- Pd<sub>5</sub>Pt<sub>6</sub>Si [Cmmm]: PET-OMat-S (machine-learned potential) G<sub>H</sub> 31.04 GPa, Hill-averaged Young's modulus 88.68 GPa, isotropic Poisson ratio (VRH) 0.429, longitudinal sound velocity v<sub>l</sub> (polycrystalline) 3.964 km/s, aggregate shear-wave velocity V<sub>S</sub> 1.401 km/s, Debye temperature from elastic constants 191.6 K
- SnHg<sub>3</sub>Se<sub>2</sub>Te<sub>2</sub> [P4/mmm]: PET-OMAD-S (machine-learned potential) G<sub>H</sub> 18.84 GPa, Hill-averaged Young's modulus 51.17 GPa, elastic stiffness coefficient c<sub>11</sub> 80.76 GPa, elastic stiffness coefficient c<sub>12</sub> 56.50 GPa, elastic stiffness coefficient c<sub>13</sub> 38.87 GPa, elastic stiffness coefficient c<sub>33</sub> 110.9 GPa
- ordered SrSe<sub>0.25</sub>Te<sub>0.75</sub> [Cmmm], fixed Ca<sub>4</sub>SeTe<sub>3</sub> cell: GGA-PBEsol G<sub>H</sub> 30.58 GPa, Hill-averaged Young's modulus 79.80 GPa, isotropic Poisson ratio (VRH) 0.305, longitudinal sound velocity v<sub>l</sub> (polycrystalline) 4.383 km/s, aggregate shear-wave velocity V<sub>S</sub> 2.323 km/s
- In3GaP4 [I-42m], on the lattice of In3GaAs4: PET-OMat-S+D3(BJ) (machine-learned potential) G<sub>H</sub> 32.14 GPa, Hill-averaged Young's modulus 74.27 GPa, elastic stiffness coefficient c<sub>11</sub> 66.41 GPa, elastic stiffness coefficient c<sub>12</sub> 20.49 GPa, elastic stiffness coefficient c<sub>13</sub> 20.79 GPa, elastic stiffness coefficient c<sub>33</sub> 66.15 GPa
- Ga<sub>2</sub>ZnPo<sub>4</sub> [Ama2]: PET-MAD-S 1.6 (machine-learned potential) G<sub>H</sub> 16.68 GPa, Hill-averaged Young's modulus 42.44 GPa, largest normal-mode wavenumber at the simulation cell's Brillouin-zone center 196.1 1/cm, energy relative to the I-4 ordering 9.786 meV/atom, isotropic Poisson ratio (VRH) 0.273, longitudinal sound velocity v<sub>l</sub> (polycrystalline) 2.675 km/s
- Al<sub>2</sub>CoRh [Pm-3m]: PET-OMat-S (machine-learned potential) G<sub>H</sub> 93.33 GPa, Hill-averaged Young's modulus 238.7 GPa, largest normal-mode wavenumber at the simulation cell's Brillouin-zone center 389.4 1/cm, energy relative to the Fm-3m ordering -10.65 meV/atom, isotropic Poisson ratio (VRH) 0.279, longitudinal sound velocity v<sub>l</sub> (polycrystalline) 6.543 km/s
- BiCa<sub>4</sub>Te<sub>2</sub>Br [Cccm]: PET-OMat-S+D3(BJ) (machine-learned potential) G<sub>H</sub> 23.35 GPa, Hill-averaged Young's modulus 58.11 GPa, largest normal-mode wavenumber at the simulation cell's Brillouin-zone center 223.7 1/cm, energy relative to the I4/mmm ordering 17.58 meV/atom, isotropic Poisson ratio (VRH) 0.244, longitudinal sound velocity v<sub>l</sub> (polycrystalline) 3.829 km/s
- Ga<sub>6</sub>Hf<sub>5</sub> [Cmmm]: PET-MAD-S 1.6 (machine-learned potential) G<sub>H</sub> 72.51 GPa, Hill-averaged Young's modulus 181.6 GPa, isotropic Poisson ratio (VRH) 0.252, longitudinal sound velocity v<sub>l</sub> (polycrystalline) 4.468 km/s, aggregate shear-wave velocity V<sub>S</sub> 2.573 km/s, Debye temperature from elastic constants 324.2 K
- SnAlTi<sub>6</sub> [Pmm2]: PET-OMAD-S (machine-learned potential) G<sub>H</sub> 44.49 GPa, Hill-averaged Young's modulus 117.9 GPa, isotropic Poisson ratio (VRH) 0.326, longitudinal sound velocity v<sub>l</sub> (polycrystalline) 5.673 km/s, aggregate shear-wave velocity V<sub>S</sub> 2.885 km/s, Debye temperature from elastic constants 375.7 K
- Y2Cu2O5 [P42/m]: PET-OMat-S (machine-learned potential) G<sub>H</sub> 44.56 GPa, Hill-averaged Young's modulus 121.0 GPa, elastic stiffness coefficient c<sub>11</sub> 222.2 GPa, elastic stiffness coefficient c<sub>12</sub> 97.65 GPa, elastic stiffness coefficient c<sub>13</sub> 77.78 GPa, elastic stiffness coefficient c<sub>33</sub> 343.4 GPa
- Fe<sub>3</sub>MnHf<sub>4</sub> [P4/mmm]: PET-OMat-S (machine-learned potential) G<sub>H</sub> 78.36 GPa, Hill-averaged Young's modulus 203.2 GPa, elastic stiffness coefficient c<sub>11</sub> 323.1 GPa, elastic stiffness coefficient c<sub>12</sub> 91.15 GPa, elastic stiffness coefficient c<sub>13</sub> 87.12 GPa, elastic stiffness coefficient c<sub>33</sub> 320.0 GPa
- Al<sub>4</sub>AgCo<sub>2</sub>Ir [C2]: MACE-MPA-0 (machine-learned potential) G<sub>H</sub> 57.72 GPa, Hill-averaged Young's modulus 154.8 GPa, largest normal-mode wavenumber at the simulation cell's Brillouin-zone center 343.8 1/cm, energy relative to the R-3m ordering -3.596 meV/atom, isotropic Poisson ratio (VRH) 0.341, longitudinal sound velocity v<sub>l</sub> (polycrystalline) 5.394 km/s
- PdCo<sub>3</sub>Fe<sub>4</sub>B<sub>4</sub> [Amm2]: PET-OMat-S (machine-learned potential) G<sub>H</sub> 99.14 GPa, Hill-averaged Young's modulus 259.1 GPa, isotropic Poisson ratio (VRH) 0.306, longitudinal sound velocity v<sub>l</sub> (polycrystalline) 6.596 km/s, aggregate shear-wave velocity V<sub>S</sub> 3.484 km/s, Debye temperature from elastic constants 551.1 K
- KHCl<sub>2</sub> [I4/mcm]: LDA G<sub>H</sub> 11.72 GPa, Hill-averaged Young's modulus 30.22 GPa, isotropic Poisson ratio (VRH) 0.289, longitudinal sound velocity v<sub>l</sub> (polycrystalline) 4.245 km/s, aggregate shear-wave velocity V<sub>S</sub> 2.311 km/s
- ordered NiCd<sub>0.5</sub>Zn<sub>0.5</sub>Se<sub>2</sub> [I-42m]: PET-OMat-S (machine-learned potential) G<sub>H</sub> 12.17 GPa, Hill-averaged Young's modulus 34.22 GPa, elastic stiffness coefficient c<sub>11</sub> 79.31 GPa, elastic stiffness coefficient c<sub>12</sub> 60.90 GPa, elastic stiffness coefficient c<sub>13</sub> 55.96 GPa, elastic stiffness coefficient c<sub>33</sub> 59.24 GPa
- HfNi<sub>2</sub>Si [Pmma]: MACE-MPA-0 (machine-learned potential) G<sub>H</sub> 71.54 GPa, Hill-averaged Young's modulus 188.8 GPa, isotropic Poisson ratio (VRH) 0.320, longitudinal sound velocity v<sub>l</sub> (polycrystalline) 5.218 km/s, aggregate shear-wave velocity V<sub>S</sub> 2.688 km/s, Debye temperature from elastic constants 375.6 K
- double perovskite PtZnLa<sub>2</sub>O<sub>6</sub>: GGA-PBEsol G<sub>H</sub> 49.32 GPa, Hill-averaged Young's modulus 134.6 GPa, isotropic Poisson ratio (VRH) 0.365, longitudinal sound velocity v<sub>l</sub> (polycrystalline) 5.236 km/s, aggregate shear-wave velocity V<sub>S</sub> 2.416 km/s
- PdFeZr<sub>4</sub>P<sub>2</sub> [Pm]: PET-OMat-S (machine-learned potential) G<sub>H</sub> 52.96 GPa, Hill-averaged Young's modulus 140.8 GPa, isotropic Poisson ratio (VRH) 0.330, longitudinal sound velocity v<sub>l</sub> (polycrystalline) 5.469 km/s, aggregate shear-wave velocity V<sub>S</sub> 2.757 km/s, Debye temperature from elastic constants 354.2 K
- KAlTe2 [Cccm]: SevenNet-l3i5+D3(BJ) (machine-learned potential) G<sub>H</sub> 5.44 GPa, Hill-averaged Young's modulus 14.47 GPa, relative total energy (C2/c phase taken as zero) 26.07 meV/atom, isotropic Poisson ratio (VRH) 0.329, longitudinal sound velocity v<sub>l</sub> (polycrystalline) 2.350 km/s, aggregate shear-wave velocity V<sub>S</sub> 1.186 km/s
- BiInRbH [R3m]: r²SCAN G<sub>H</sub> 11.96 GPa, Hill-averaged Young's modulus 30.10 GPa, elastic stiffness coefficient c<sub>11</sub> 46.60 GPa, elastic stiffness coefficient c<sub>12</sub> 18.47 GPa, elastic stiffness coefficient c<sub>13</sub> 7.99 GPa
- NiIrFeNb [Pmmm]: PET-OMat-S (machine-learned potential) G<sub>H</sub> 108.1 GPa, Hill-averaged Young's modulus 274.4 GPa, isotropic Poisson ratio (VRH) 0.270, longitudinal sound velocity v<sub>l</sub> (polycrystalline) 5.293 km/s, aggregate shear-wave velocity V<sub>S</sub> 2.972 km/s, Debye temperature from elastic constants 412.9 K
- Zr2SiGeO8 [I-4m2]: GGA-PBEsol G<sub>H</sub> 92.11 GPa, Hill-averaged Young's modulus 241.4 GPa, elastic stiffness coefficient c<sub>11</sub> 377.2 GPa, elastic stiffness coefficient c<sub>12</sub> 76.14 GPa, elastic stiffness coefficient c<sub>13</sub> 145.6 GPa
- Al<sub>2</sub>Pt<sub>5</sub>Mg [I4/mmm]: PET-OMat-S (machine-learned potential) G<sub>H</sub> 74.07 GPa, Hill-averaged Young's modulus 194.8 GPa, elastic stiffness coefficient c<sub>11</sub> 256.0 GPa, elastic stiffness coefficient c<sub>12</sub> 133.4 GPa, elastic stiffness coefficient c<sub>13</sub> 140.7 GPa, elastic stiffness coefficient c<sub>33</sub> 234.7 GPa
- aluminium: PET-OMat-S (machine-learned potential) G<sub>H</sub> 26.90 GPa, Hill-averaged Young's modulus 72.19 GPa, elastic stiffness coefficient c<sub>11</sub> 104.8 GPa, elastic stiffness coefficient c<sub>12</sub> 61.78 GPa, elastic stiffness coefficient c<sub>44</sub> 31.21 GPa, isotropic Poisson ratio (VRH) 0.342; vs expt.: shear modulus = 26.1 GPa (293 K), Young's modulus = 70 GPa (thin rod), C11 = 107 GPa (single crystal, 300 K), C12 = 60.41 GPa (single crystal, 300 K), C44 = 28.2 GPa (300 K), Poisson's ratio = 0.345 (293 K, isotropic aggregate)
- MnFrAs [P4/nmm]: GGA-PBEsol G<sub>H</sub> 6.75 GPa, Hill-averaged Young's modulus 15.16 GPa, maximum local spin moment 3.443 μB, isotropic Poisson ratio (VRH) 0.123, longitudinal sound velocity v<sub>l</sub> (polycrystalline) 1.561 km/s, aggregate shear-wave velocity V<sub>S</sub> 1.023 km/s
- magnesium hexafluorostannate [R-3]: r²SCAN G<sub>H</sub> 31.78 GPa, Hill-averaged Young's modulus 66.49 GPa, elastic stiffness coefficient c<sub>11</sub> 56.80 GPa, elastic stiffness coefficient c<sub>12</sub> -17.92 GPa, elastic stiffness coefficient c<sub>13</sub> 24.27 GPa
- Ru<sub>4</sub>OsCrNb<sub>6</sub> [Immm]: PET-OMat-S (machine-learned potential) G<sub>H</sub> 51.97 GPa, Hill-averaged Young's modulus 144.7 GPa, isotropic Poisson ratio (VRH) 0.392, longitudinal sound velocity v<sub>l</sub> (polycrystalline) 5.296 km/s, aggregate shear-wave velocity V<sub>S</sub> 2.231 km/s, Debye temperature from elastic constants 298.3 K
- Ti3W5 [Im-3m]: MACE-MPA-0 (machine-learned potential) G<sub>H</sub> 65.32 GPa, Hill-averaged Young's modulus 176.9 GPa, elastic stiffness coefficient c<sub>11</sub> 303.6 GPa, elastic stiffness coefficient c<sub>12</sub> 151.7 GPa, elastic stiffness coefficient c<sub>44</sub> 59.07 GPa, isotropic Poisson ratio (VRH) 0.354
- AlW<sub>6</sub>Ta [P4/mmm]: MACE-MPA-0 (machine-learned potential) G<sub>H</sub> 98.10 GPa, Hill-averaged Young's modulus 264.7 GPa, elastic stiffness coefficient c<sub>11</sub> 433.3 GPa, elastic stiffness coefficient c<sub>12</sub> 227.6 GPa, elastic stiffness coefficient c<sub>13</sub> 224.0 GPa, elastic stiffness coefficient c<sub>33</sub> 412.4 GPa
- Hg<sub>2</sub>SnSTe<sub>2</sub> [P-3m1]: PET-OMat-S (machine-learned potential) G<sub>H</sub> 9.13 GPa, Hill-averaged Young's modulus 25.68 GPa, elastic stiffness coefficient c<sub>11</sub> 62.38 GPa, elastic stiffness coefficient c<sub>12</sub> 39.50 GPa, elastic stiffness coefficient c<sub>13</sub> 38.68 GPa, elastic stiffness coefficient c<sub>33</sub> 56.86 GPa
- CuAu<sub>4</sub> [I4/mmm]: MACE-MPA-0 (machine-learned potential) G<sub>H</sub> 23.07 GPa, Hill-averaged Young's modulus 65.43 GPa, isotropic Poisson ratio (VRH) 0.418, longitudinal sound velocity v<sub>l</sub> (polycrystalline) 3.129 km/s, aggregate shear-wave velocity V<sub>S</sub> 1.174 km/s, Debye temperature from elastic constants 154.6 K
- carbon dioxide [Pa-3]: BEEF-vdW G<sub>H</sub> 4.28 GPa, Hill-averaged Young's modulus 11.21 GPa, relative total energy (Cmce phase taken as zero) -6.35 meV/atom, isotropic Poisson ratio (VRH) 0.310; vs expt.: Young's modulus = 13.12 GPa (solid, 80 K), Poisson's ratio = 0.26 (80 K)